r2SCAN+rVV10 predicts that Bi2Sc4Se9 (C2/m) has a formation energy of -1.41 eV per atom.

r2SCAN+rVV10 gives the InO2Rb(110) surface (I-42d) an E_surf of 1.05 J m-2.

r2SCAN+rVV10 predicts that ZnSi2O5 (Cmme) has a total magnetic moment per atom of 0.00 μB per atom.

HSE gives Cd2Na6O8 (P3m1) a calculated band-gap energy of 1.84 eV.

r2SCAN+rVV10 gives CO6Zr2 (P-1) a calculated density of 4.41 g/cm³, an energy above the convex hull of competing phases of 45 meV/atom and a cohesive energy of 7.04 eV per atom.

r²SCAN predicts that BaCu4N2 (Cmmm) has a formation energy of -0.10 eV per atom.

r2SCAN+U gives Ni2ZrO4 (P2/c) (remark: the magnetic order is undecided) a total magnetic moment per atom of 0.11 μB per atom.

r2SCAN+rVV10 gives CCl7Tc (P-1) a V/N of 23.5 Å³/atom.

r2SCAN+U gives Ni2In4O9 (Cmcm) a largest site-resolved magnetic moment of 1.03 Bohr magnetons, a μ_0M of 0.00 T and a magnetic energy difference ΔE = E_other − E_FM (lowest-energy other order) of -18 meV per magnetic atom.

r²SCAN predicts that PrZn3WN5 (Pna21) has a V/N of 13.7 Å³/atom.

r²SCAN gives ZnGa2S4 (I-42d) a total magnetic moment per atom of 0.00 μB per atom.

r²SCAN gives NaSrNbVO6 (P21) a modulus of rigidity (G) of 78 GPa and a Young's modulus of elasticity of 199 GPa.

DFT (HSE06) predicts that InMoO3 (R-3) (start: HSE06) has an energy gap E_g of the HSE06 starting point for one-shot GW of 1.91 eV.

r²SCAN predicts that Cr3Ni3Pd (P4/mmm) has a V/N of 12.4 Å³/atom.

r2SCAN+U predicts that cubic spinel CoFe2O4 has an incompressibility of 183 GPa. As measured, it has a bulk modulus of 185.7 GPa (single crystal, from measured single-crystal elastic constants).

r²SCAN predicts that the NTi3Zn(130) surface (Cmcm) has an E_surf of 2.05 J m-2.

r²SCAN gives BCr8 (I4/mmm) a calculated density of 6.24 g/cm³, an energy above the convex hull of competing phases of 306 meV/atom, a cohesive energy of 3.58 eV per atom and a total DOS at the Fermi energy of 0.36 per eV per atom.

GGA-PBEsol gives Co2LaNi8Th (P6/mmm) a formation energy of -0.26 eV per atom.

r²SCAN predicts that GeScTa6 (Pmmm) has a total magnetic moment per atom of 0.00 μB per atom.

r²SCAN gives Ru5Ta3 (Cmmm) a calculated density of 14.34 g/cm³, an energy above the convex hull of competing phases of 39 meV/atom, a cohesive energy of 7.28 eV per atom and a total DOS at the Fermi energy of 0.57 per eV per atom.

r²SCAN predicts that Cu2ThO4 (I41/a) has a total magnetic moment per atom of 0.00 μB per atom.

r²SCAN predicts that brookite (O2Ti) has a total magnetic moment per atom of 0.00 μB per atom.

r²SCAN predicts that Al2FeRu (Fm-3m) has a formation energy of -0.46 eV per atom.

r²SCAN gives AlFeGe (P4/nmm) an incompressibility of 89 GPa.